rVV10 gives triclinic GaHgI₄ (P1̄) a softest optical mode frequency at q = 0 (negative if unstable) of 16.67 cm^-1.

SevenNet-l3i5 (machine-learned potential) predicts that monoclinic ordered Sc₃Bi₂Se₀.₅S₀.₅ (C2/m) has a transverse elastic wave velocity in the polycrystal of 2.090 km s⁻¹ and a θ_D^el of 239.8 K.

SOGGA11-X gives Mg2PN3 (Cmc21) (-1% uniaxial strain along [001]) a computed VBM–CBM gap of 7.23 eV. Measurements on unstrained Mg2PN3 (Cmc21) find a band gap of 5.3 eV (powder, N K-edge X-ray emission and absorption spectroscopy).

DFT (LDA) gives GaAl2N3 (I-4m2) (-4.5% uniaxial strain along [001]) a computed VBM–CBM gap of 3.14 eV. Measurements on GaAl2N3 (alloy, P63mc) find a band gap of 4.87 eV (film, optical transmittance and reflectance).

SevenNet-0 (machine-learned potential) predicts that monoclinic LuAcNa₂Se₄ (P2/m) has a softest optical mode frequency at q = 0 (negative if unstable) of 48.31 cm^-1.

DFT-r2SCAN predicts that tetragonal Al₂ZnZr (P4/mmm) (in the unit cell of ZrAuAl₂) has a softest optical mode frequency at q = 0 (negative if unstable) of 133.9 cm^-1.

DFT-r2SCAN gives cubic ordered NiGa₀.₅Al₀.₅ (Fm3̄m) a ρ(300 K) of 7.2 μΩ-cm.

DFT-HSE06 predicts that monoclinic ordered ZnYCuAs₁.₅P₀.₅ (Cm) ((001)-plane biaxial strain: -1%) has a computed minimum direct energy gap of 0.377 eV, an E_strain of 1.690 meV per atom and an average in-plane stress (tensile positive) of -1.405 GPa.

DFT-PBEsol predicts that D022 MoNi3 (I4/mmm) has a mass density of 9.868 g cm⁻³, a nearest-neighbor distance averaged over all atoms of 2.500 Å, a cell parameter a of 3.536 Å, a cell length c of 7.324 Å and an average distance from the Ni site to its 12 nearest neighbors of 2.530 Å.

DFT-HSE06 gives trigonal GaIn₂PAs₂ (P3m1) an electron effective mass m* of 0.05 m_0.

r2SCAN+SOC gives monoclinic PbCaC₄N₄S₄ (C2) an enthalpy of formation of -0.25 eV per atom.

HISS gives CdRh2In (Fm-3m) a DOS within ~0.2 eV of E_F of 0.271 states/eV per atom and a mean carrier speed at the Fermi energy of 8.253 10⁵ m/s.